Calculated properties

PBEsol, from the optical spectrum predicts that ThAsSe (space group P4/nmm) (wavelength: 555, thickness: 200) has a plasma energy of the free electrons of 5.08 eV. r²SCAN+rVV10 predicts that KCuTe (space group P63/mmc, no. 194) has a lattice thermal conductivity in its best direction at 300 K by the Boltzmann equation in r2SCAN of 3.98 W/(m K). optB86b-vdW gives Y3Ge2 (space group P4/mbm) a calculated band gap of 0.00 eV. r²SCAN+rVV10 predicts that defect chalcopyrite ZnIn2Te4 has a lattice thermal conductivity along a at 300 K by the Boltzmann equation in r2SCAN of 3.60 W/(m K), a lattice thermal conductivity along b at 300 K by the Boltzmann equation in r2SCAN of 3.60 W/(m K), a lattice thermal conductivity along c at 300 K by the Boltzmann equation in r2SCAN of 3.37 W/(m K), a free path beyond which half of the heat is carried at 300 K by the Boltzmann equation in r2SCAN of 67.5 nm, a mean lattice thermal conductivity with one isotope of each element at 300 K by the Boltzmann equation in r2SCAN of 3.58 W/(m K) and a share of the heat-carrying phonons' scattering that is by four-phonon collisions at 300 K by the Boltzmann equation in r2SCAN of 9.9 %. When it is measured, the thermal conductivity is 2.1 W/(m K) (300 K). r²SCAN predicts that the (021) surface of TcFe6Ge (space group Cmmm, no. 65) has a surface energy of 2.08 J/m². r²SCAN predicts that BiSbTe2 (space group P3m1, no. 156) has a transmittance of daylight through a film 10 nm thick of 8 %, a plasmonic quality −ε1/ε2 at 633 nm of 0.00, a reflectance at 633 nm of 66 % and a contrast of the reflectance between polarisations at 633 nm of 4 points. r²SCAN predicts that Sc4CoZn3 (space group Im-3m, no. 229) has an energy of formation of -0.36 eV per atom. r²SCAN+rVV10 gives Hf5GaSn3 (space group P63/mcm, no. 193) a plasma frequency along a of 2.36 eV, a plasma frequency along b of 2.36 eV, a plasma frequency along c of 3.85 eV and a highest plasma frequency of any direction of 3.85 eV. r²SCAN+rVV10 gives the (110) surface of Mg6GaGe2 (space group Immm, no. 71) a work function of 3.60 eV. r²SCAN predicts that ZnTe (space group F-43m, no. 216) (carriers: holes, per-atom: 0.05) has a superconducting temperature with 0.05 holes per atom in r2SCAN of 0.0 K, a superconducting temperature by anisotropic theory with 0.05 holes per atom in r2SCAN of 0.0 K, an electron-phonon coupling λ with 0.05 holes per atom in r2SCAN of 0.195 and a logarithmic mean energy of the phonons that couple with 0.05 holes per atom in r2SCAN of 8.6 meV. r²SCAN+rVV10 gives CaMgZnP2 (space group P3m1, no. 156) a volume of 20.0 Å³ per atom. derived from AMSET without the carriers' screening of phonons (r²SCAN's bands fitted to HSE06's, with spin-orbit coupling), and from the phonons' Boltzmann equation (r²SCAN+rVV10) gives stannite Cu2ZnSiTe4 (space group I-42m) a peak figure of merit with holes at 600 K for the lattice scaled from 300 K of 0.366. r²SCAN predicts that Ge (space group P43212) has a lattice thermal conductivity in its best direction at 300 K by the Boltzmann equation in r2SCAN of 19.35 W/(m K). r²SCAN, from the optical spectrum gives δ-AuSn (space group P63/mmc) a plasma energy of the free electrons of 7.39 eV. Boltzmann equation in r²SCAN gives Ba4Bi2O (space group I4mm, no. 107) a share of the lattice thermal conductivity that is tunnelling between modes at 300 K by the Boltzmann equation in r2SCAN of 8.52 %, a ratio of the best direction's lattice thermal conductivity to the worst's at 300 K by the Boltzmann equation in r2SCAN of 2.08, a lattice thermal conductivity in its worst direction at 300 K by the Boltzmann equation in r2SCAN of 0.71 W/(m K), a mean width of the phonons, as a share of their frequency, at 300 K by the Boltzmann equation in r2SCAN of 3.71 % and a mean lattice thermal conductivity in r2SCAN at 300 K of 1.22 W/(m K). an optimally tuned hybrid (PBE-based) predicts that stannite Cu2BeSnS4 has a tuned share of exact exchange at short range of 25.5 % and a spread of the Wannier function that it's tuned on of 0.78 Å².